{"formula": "GaAlAs2", "sg": "P-3m1", "xc": "optB88-vdW", "N(E) within ~0.4 eV of E_F [states/eV per atom]": 0.379}
{"formula": "(010) SnAg2Se2Te surface", "sg": "#36", "case": "3.8 Å film", "xc": "HSE06", "ionization potential (IP) [eV]": 5.62}
{"formula": "(11-20) KBrF6 surface", "sg": "#166", "case": "11.5 Å film", "xc": "r2SCAN", "electron affinity [eV]": 4.48}
{"formula": "Ti3Si2", "sg": "#127", "xc": "MS2", "remark": "doubtful: it includes the strain energy of another functional's geometry", "E_form [eV atom⁻¹]": -0.70}
{"formula": "ordered Ge1.5Si3.5C", "sg": "#8", "case": "Vac_Ge^{×} center (next to 4 Si), 36-atom cell", "xc": "r²SCAN+rVV10", "N(E) within ~0.4 eV of E_F [states/eV per atom]": 0.098}
{"formula": "InSeO3F", "sg": "P-1", "xc": "HSE06", "theoretical E_gap [eV]": 4.72}
{"formula": "PbO2", "sg": "#62", "case": "Cd_Pb center, 1 in 8", "xc": "PBEsol", "N(E) within ~0.4 eV of E_F [states/eV per atom]": 0.792}
{"formula": "TiPt3Se8", "sg": "P-3m1", "case": "neutral Pt vacancy (site 2 of 2), 36-atom cell", "xc": "r²SCAN+D3(BJ)", "mean outward NN displacement Δr around the defect [Å]": -0.180, "largest displacement magnitude among host-lattice atoms [Å]": 0.599}
{"formula": "AlZr4C2Sb", "sg": "#187", "xc": "MVS", "N(E) within ~0.4 eV of E_F [states/eV per atom]": 0.385}
{"formula": "Au6CuPd", "sg": "#139", "xc": "r2SCAN", "ρ_calc [g/cm3]": 16.97, "mean nearest-neighbor separation [Å]": 2.799, "mean nearest-neighbour (NN) distance of gold for a coordination number of 12 [Å]": 2.881}
{"formula": "ordered GeSe0.5Te0.5", "sg": "#26", "xc": "rev-vdW-DF2", "E_form [eV atom⁻¹]": -0.14}
{"formula": "Sn2ScZr5", "sg": "#139", "xc": "HSE06", "remark": "doubtful: it includes the strain energy of another functional's geometry", "E_form [eV atom⁻¹]": -0.39}
{"formula": "(11-20) Cu2SrSe2 surface", "sg": "#164", "case": "8.2 Å film", "xc": "WC", "theoretical E_gap [eV]": 0.79}
{"formula": "SnPbAg2Cl6", "sg": "#146", "xc": "HSE06", "E_form [eV atom⁻¹]": -0.92}
{"formula": "(010) TiSnO3 surface", "sg": "#11", "case": "3.7 Å film", "xc": "PBEsol", "electron affinity [eV]": 3.28}
{"formula": "(010) Bi2Te2Se surface", "sg": "#11", "case": "4.3 Å film", "xc": "HSE06", "theoretical lowest direct bandgap [eV]": 1.123, "experimental value": "bulk Bi2Te2Se (kawazulite, rhombohedral tetradymite-type, R-3m): band gap 0.3 eV (single crystal, 295 K, infrared reflectance with Kramers-Kronig analysis)"}